First-principles data

## rock-salt NaCl (space group Fm-3m)
DFT (PBEsol) results
electronic permittivity: 2.57
observed: electronic permittivity 2.32 (squared refractive index extrapolated from visible to infinite wavelength)

## PbFCl-type strontium fluoride chloride
optB88-vdW results
isotropic shear modulus: 27.3 GPa
isotropic Young's modulus: 70.2 GPa
isotropic Poisson's ratio: 0.287
elastic constant C11: 93.3 GPa
elastic constant C12: 30.2 GPa
elastic constant C13: 42.2 GPa
observed: C11 93.8 GPa (ultrasonic and Brillouin scattering), C12 29.6 GPa (ultrasonic and Brillouin scattering)

## half-Heusler HfNiSn (space group F-43m)
BLYP results
energy of formation: -0.56 eV/atom

## tetragonal CsAuBr3 perovskite (space group I4/mmm)
optB86b-vdW results
volume: 33.5 Å³/atom